Simulation summary

Q: What does rVV10 give for C22H12S2 (P21, monoclinic) (+4.5% shear strain between [010] and [100])?
A: The mean distance to the nearest neighbour is 1.213 Å, the shortest distance from H to its first shell of neighbours is 1.089 Å and the longest distance from H to its first shell of neighbours is 1.092 Å.

Q: What does r²SCAN+rVV10 give for Ag4 Au1 In1 (Cmmm, orthorhombic)?
A: The formation energy is -0.09 eV per atom.

Task: estimate the r2SCAN result for K2LiScBr6 (P4/mbm).
Answer: electron effective mass 1.08 electron masses

Task: estimate the optB88-vdW result for Ge2 Nb1 Si2 Ti1 (C2, monoclinic).
Answer: volume 15.8 Å³ per atom

Q: What does PBEsol give for B1 Mg2 N3 Zn1 (P63/mmc, hexagonal)?
A: The volume is 12.1 Å³ per atom.

Q: What does PET-OMat-S (machine-learned potential) give for Ag1 Au8 (I4/mmm, tetragonal) (+1% uniaxial strain along [110])?
A: The energy relative to the unstrained cell is 0.151 meV/atom and the uniaxial stress, positive in tension is 0.338 GPa.

Task: estimate the PBEsol result for Bi1 O2 (I41/amd, tetragonal).
Answer: volume 17.6 Å³ per atom
Experimentally, Bi1 O2 (P21/m) has a volume of 23.80 Å³/atom (298 K, diffraction).

Task: estimate the MACE-MPA-0 (machine-learned potential) result for Mn2 Ni5 Pd3 (P4/mmm, tetragonal).
Answer: formation energy -0.01 eV per atom